First-principles data

The neutral point defect V(Cd) (next to 2 S and 2 Te) in ordered CdS0.75Te0.25 (P-4m2, tetragonal) (32-atom cell) was studied in r2SCAN (remark: doubtful: the moment doesn't fit the electron count, so bands are partly filled on this k-mesh), where its net spin moment of the cell equals 0.705 μB and its largest spin moment on one atom equals 0.179 μB. Within r2SCAN, the (110) surface of Mn2CoZn (F-43m) (8.0 Å film) is found to have a magnetic moment of 2.13 μB per atom. a (10-11)-oriented Na2Li2PbSb2 surface (R-3m, rhombohedral) (8.4 Å film) was studied in HSE06, where its ionization energy equals 3.98 eV. ordered ZnAs1.25P0.75 (P1, triclinic) was studied in LDA, where its hole mass (harmonic mean over directions) equals 0.723 m_e. CaMnIrGe2 (I-4m2, tetragonal) was studied in PBEsol, where its bulk modulus equals 115 GPa. YScPd4Sn2 (R-3m, rhombohedral) was studied in r2SCAN, where its volume equals 18.5 Å³ per atom. a (100)-oriented La2PtGa surface (P2_1/m, monoclinic) (17.1 Å film) was studied in r2SCAN, where its mean distance to the nearest neighbour equals 2.924 Å, its distance between the film's outermost nuclei equals 15.24 Å and its shortest distance between two atoms equals 2.749 Å. The point defect Au(Pd) in BaPd2Cu3 (P6/mmm, hexagonal) (1 in 12) was studied in r2SCAN+SOC, where its density of states within about 0.4 eV of the Fermi level equals 0.284 states/eV per atom. Within rev-vdW-DF2, an ultrathin sheet of PtS2 (platinum(IV) sulfide) (Pbca, orthorhombic) (4 layers) is found to have a cleavage energy of 0.39 J/m². a (010)-oriented Ca3Au9Sn2 surface (C2/m, monoclinic) (10.4 Å film) was studied in HSE06 (remark: doubtful: it includes the strain energy of another functional's geometry), where its surface energy equals 0.81 J/m². Within PBEsol, the neutral point defect Ag(Cu) (site 3 of 3) in AgCu7 (Cmmm, orthorhombic) (32-atom cell) is found to have a density of states within about 0.4 eV of the Fermi level of 0.290 states/eV per atom. The point defect S(Se) in Cs2NbSeCl5 (I4mm, tetragonal) (1 in 4) was studied in LDA (remark: doubtful: it includes the strain energy of another functional's geometry), where its substitution energy equals -0.55 eV. a (110)-oriented Mg3RhCu2 surface (P4/mmm, tetragonal) (4.4 Å film) was studied in r2SCAN+SOC, where its density of states within about 0.2 eV of the Fermi level equals 0.535 states/eV per atom. Within r2SCAN+D3(BJ)+SOC, the (10-11) surface plane of WN2 (tungsten dinitride) (P6_422, hexagonal) (11.9 Å film) (remark: doubtful: it includes the strain energy of another functional's geometry) is found to have a surface energy of 1.84 J/m². A neutral Bi vacancy in La3Sn4Bi (I4/mcm) (32-atom cell, from the pure elements) was studied in r2SCAN, where its formation energy equals 1.80 eV. The point defect Cu(Zn) in LiNbO3-type zinc metagermanate (R3c, rhombohedral) (1 in 8) was studied in LDA, where its net spin moment of the cell equals 1 μB and its largest spin moment on one atom equals 0.612 μB. a (11-20)-oriented CaZnAsH surface (R-3m, rhombohedral) (4.1 Å film) was studied in r2SCAN+SOC (remark: doubtful: it includes the strain energy of another functional's geometry), where its surface energy equals 0.64 J/m². The neutral point defect V(N) (next to 4 In) in ordered In0.5Al0.5N (R3m, rhombohedral) (32-atom cell) was studied in PBEsol (remark: doubtful), where its net spin moment of the cell equals 0.104 μB and its largest spin moment on one atom equals 0.005 μB. Within HSE06, In4Al3GaN2As6 (Cm, monoclinic) (remark: doubtful: it includes the strain energy of another functional's geometry) is found to have an energy of mixing from In2Al2NAs3 and In2Ga2NAs3 in the Pmm2 structure of 0.508 meV/atom. Within r2SCAN, Cd substituting for Zr in ZrGeO4 (I41/a) (1 in 4) is found to have a net spin moment of the cell of 2 μB and a largest spin moment on one atom of 0.264 μB. Within PET-MAD-S 1.6+D3(BJ) (machine-learned potential), WMoS2Se2 (P2/m) is found to have a volume of 19.3 Å³ per atom. The point defect Pb(Ga) in In6Ga2PtO8 (Fm-3m, cubic) (1 in 4) was studied in r2SCAN, where its net spin moment of the cell equals 1 μB and its largest spin moment on one atom equals 0.045 μB. Within HSE06, LiGeSe2 (P-1, triclinic) is found to have a computed widest gap near the Fermi level of 2.087 eV and a computed gap between filled and empty levels of 2.087 eV. Experiment gives it a band gap of 2.08 eV (UV-visible-NIR diffuse reflectance). An ultrathin sheet of LiInI4O12 (P-1, triclinic) (1 layer) was studied in r2SCAN+D3(BJ), where its electron affinity equals 3.48 eV.